Computed values

## NaCl-type lithium hydride, at 5 GPa
LDA results
VRH Poisson's ratio: 0.111
v_L (polycrystal): 11.80 km s⁻¹
S-wave velocity of the polycrystalline material: 7.807 km s⁻¹
θ_D from elastic constants: 1346 K
experimental value: LiH (Fm-3m) at ambient pressure: Poisson's ratio = 0.086 (polycrystal, 298 K, 6Li isotope, ultrasound), longitudinal speed of sound = 10.05 km/s (polycrystal, 298 K, 7Li isotope, ultrasound), transverse speed of sound = 6.7 km/s (polycrystal, 298 K, 7Li isotope, shock waves), Debye temperature = 953 K (0 to 300 K, calorimetric, 7LiH, average over temperature range)

## L12 Ga3Sc (space group Pm-3m)
PBEsol results
VRH Poisson's ratio: 0.275
v_L (polycrystal): 4.727 km s⁻¹
S-wave velocity of the polycrystalline material: 2.632 km s⁻¹
θ_D from elastic constants: 341.6 K

## zinc telluride
PET-OMAD-S (machine-learned potential) results
VRH Poisson's ratio: 0.293
v_L (polycrystal): 3.753 km s⁻¹
S-wave velocity of the polycrystalline material: 2.031 km s⁻¹
θ_D from elastic constants: 222.2 K
experimental value: Poisson's ratio = 0.3 (isotropic average of measured elastic constants), longitudinal speed of sound = 3.8 km/s (298 K), Debye temperature = 225 K (cubic, single crystal)

## vacancy-ordered double perovskite cesium hafnium iodide
r2SCAN results
VRH Poisson's ratio: 0.264
v_L (polycrystal): 1.907 km s⁻¹
S-wave velocity of the polycrystalline material: 1.080 km s⁻¹
θ_D from elastic constants: 100.1 K

## cubic cadmium selenide (space group F-43m)
LDA results
VRH Poisson's ratio: 0.370
v_L (polycrystal): 3.716 km s⁻¹
S-wave velocity of the polycrystalline material: 1.686 km s⁻¹
θ_D from elastic constants: 187.8 K
experimental value: CdSe (P63mc): Poisson's ratio = 0.38 (polycrystal, 295 K, from pulse-echo speeds of sound), longitudinal speed of sound = 3.63 km/s, transverse speed of sound = 1.54 km/s (single crystal, 300 K, piezoelectrically active shear mode), Debye temperature = 180 K

## gallium phosphide, +1.2% biaxial strain in the (001) plane
PBEsol results
VRH Poisson's ratio: 0.232
v_L (polycrystal): 6.042 km s⁻¹
S-wave velocity of the polycrystalline material: 3.571 km s⁻¹
θ_D from elastic constants: 431.4 K
experimental value: unstrained GaP (F-43m): Poisson's ratio = 0.31 (single crystal), longitudinal speed of sound = 6.32 km/s (298 K), transverse speed of sound = 3.75 km/s; unstrained GaP (zincblende, F-43m): Debye temperature = 445 K

## Hf3ZrN4 (space group Pm-3m)
PBEsol results
VRH Poisson's ratio: 0.251
v_L (polycrystal): 6.407 km s⁻¹
S-wave velocity of the polycrystalline material: 3.692 km s⁻¹
θ_D from elastic constants: 540.8 K

## cubic beryllium telluride (space group F-43m)
PET-OMAD-S (machine-learned potential) results
VRH Poisson's ratio: 0.229
v_L (polycrystal): 4.625 km s⁻¹
S-wave velocity of the polycrystalline material: 2.741 km s⁻¹
θ_D from elastic constants: 322.0 K